Experiment gives Sr(N3)2 (Fddd) a = 6.12, b = 11.546, c = 11.826 Å (single crystal, single-crystal X-ray diffraction, on the paper's own axes).
Q: What does PBE0 give for Sr(N3)2 (strontium azide) [Fddd]?
A: The lattice constant a is 6.119 Å, the lattice constant b is 11.576 Å and the lattice constant c is 12.017 Å.

Experiment gives Rb2O (Fm-3m) a = 6.742 Å (cubic).
Q: What does r2SCAN+rVV10 give for antifluorite Rb2O [Fm-3m]?
A: The lattice constant a is 6.691 Å.

Measurements on La2O2S (P-3m1) find a = 4.051, c = 6.943 Å (A-type rare earth oxide).
Q: What does GGA-PBEsol give for hexagonal La2O2S [P-3m1]?
A: The lattice constant a is 4.018 Å and the lattice constant c is 6.874 Å.

Measurements on Rh (Fm-3m) find a = 3.803 Å (fcc, 298 K).
Q: What does r2SCAN+D3 give for Rh (rhodium) [Fm-3m]?
A: The lattice constant a is 3.784 Å.

In the lab, LaPO4 (P21/c) shows a = 6.839, b = 7.075, c = 6.508 Å (monazite, P21/n setting, powder XRD, on the paper's own axes).
Q: What does GGA-PBE give for monoclinic lanthanum phosphate?
A: The lattice constant a is 6.543 Å, the lattice constant b is 7.161 Å, the lattice constant c is 8.337 Å and the cell angle β is 125.89 degrees.

In experiments on YAl3(BO3)4 (R32), a = 9.287 Å.
Task: estimate the SCAN result for YAB (YAB).
Answer: lattice constant a 9.266 Å and lattice constant c 7.209 Å

In experiments on CdIn2Te4 (I-4), a = 6.205, c = 12.4 Å (thiogallate).
Q: What does vdW-DF-cx give for defect chalcopyrite cadmium indium telluride?
A: The lattice constant a is 6.259 Å and the lattice constant c is 12.396 Å.

In the lab, BiTeI (P3m1) shows a = 4.339, c = 6.854 Å (hexagonal layered polar ambient-pressure phase, x-ray diffraction).
Q: What does HSE give for BiTeI [P3m1]?
A: The lattice constant a is 4.384 Å and the lattice constant c is 7.425 Å.

Experimentally, HfTe2 (P-3m1) has a = 3.95, c = 6.69 Å (1T).
Q: What does GGA-PBE give for 1T-hafnium ditelluride?
A: The lattice constant a is 3.976 Å and the lattice constant c is 7.220 Å.

In experiments on K2Hg(CN)4 (Fd-3m), a = 12.8 Å (spinel).
Q: What does vdW-DF2 give for K2Hg(CN)4 [Fd-3m]?
A: The lattice constant a is 12.999 Å.

Measurements on BaSn2S5 (Pccn) find a = 6.674, b = 10.607, c = 11.394 Å (293 K, diffraction, on the paper's own axes).
Q: What does HSE give for BaSn2S5 [Pccn]?
A: The lattice constant a is 6.693 Å, the lattice constant b is 10.688 Å and the lattice constant c is 11.669 Å.

In experiments on CaAl2Si2O7(OH)2·H2O (Cmcm), a = 5.847, b = 8.79, c = 13.128 Å (295 K, diffraction, on the paper's own axes).
Task: estimate the HSEsol result for lawsonite (CaAl2Si2O7(OH)2·H2O) [Cmcm].
Answer: lattice constant a 5.783 Å, lattice constant b 8.766 Å and lattice constant c 13.036 Å

Experiment gives Ti2CS (P63/mmc) a = 3.216, c = 11.22 Å (211 MAX phase).
Q: What does BEEF-vdW give for Ti2CS [P63/mmc]?
A: The lattice constant a is 3.208 Å and the lattice constant c is 11.258 Å.

Experiment gives Pt2Si (I4/mmm) a = 3.948, c = 5.963 Å (diffraction).
Q: What does rev-vdW-DF2 give for Pt2Si (diplatinum silicide) [I4/mmm]?
A: The lattice constant a is 3.956 Å and the lattice constant c is 5.992 Å.

In experiments on RhAs3 (Im-3), a = 8.453 Å (CoAs3 type (D02)).
Task: estimate the revTPSS result for RhAs3 [Im-3].
Answer: lattice constant a 8.472 Å

Experimentally, Er2CdS4 (Fd-3m) has a = 11.118 Å (X-ray powder diffraction).
Task: estimate the r²SCAN result for Er2CdS4 spinel.
Answer: lattice constant a 11.148 Å

In the lab, HfO2 (P21/c) shows a = 5.117, b = 5.175, c = 5.291 Å (on the paper's own axes).
Q: What does AM05 give for monoclinic hafnium oxide [P21/c]?
A: The lattice constant a is 5.099 Å, the lattice constant b is 5.178 Å, the lattice constant c is 5.271 Å and the cell angle β is 99.76 degrees.

Measurements on ZrCo2 (Fd-3m) find a = 6.96 Å (polycrystal, X-ray diffraction at room temperature).
Q: What does revPBE give for C15 ZrCo2?
A: The lattice constant a is 6.954 Å.

As measured, LiAl (Fd-3m) has a = 6.36 Å.
Task: estimate the AM05 result for β-LiAl [Fd-3m].
Answer: lattice constant a 6.318 Å

In experiments on FeCl2 (R-3m), a = 3.593, c = 17.58 Å (lawrencite, rhombohedral).
Task: estimate the BEEF-vdW result for lawrencite (ferrous chloride) [R-3m].
Answer: lattice constant a 3.595 Å and lattice constant c 18.450 Å

Experiment gives YNiGe3 (Cmmm) a = 4.06, b = 21.529, c = 4.063 Å (SmNiGe3-type orthorhombic, powder XRD, on the paper's own axes).
Task: estimate the r²SCAN result for YNiGe3 [Cmmm].
Answer: lattice constant a 4.079 Å, lattice constant b 21.490 Å and lattice constant c 4.084 Å

In experiments on V2CAs (P63/mmc), a = 3.11, c = 11.3 Å (MAX phase).
Task: estimate the r2SCAN0 result for V2CAs MAX phase.
Answer: lattice constant a 3.082 Å and lattice constant c 11.072 Å

In experiments on EuPd2Si2 (I4/mmm), a = 4.24, c = 9.863 Å (300 K, powder X-ray diffraction).
Q: What does revPBE+D3 give for EuPd2Si2 [I4/mmm]?
A: The lattice constant a is 4.129 Å and the lattice constant c is 9.939 Å.

In experiments on ThRh3 (Pm-3m), a = 4.173 Å (diffraction).
Q: What does rVV10 give for ThRh3 [Pm-3m]?
A: The lattice constant a is 4.178 Å.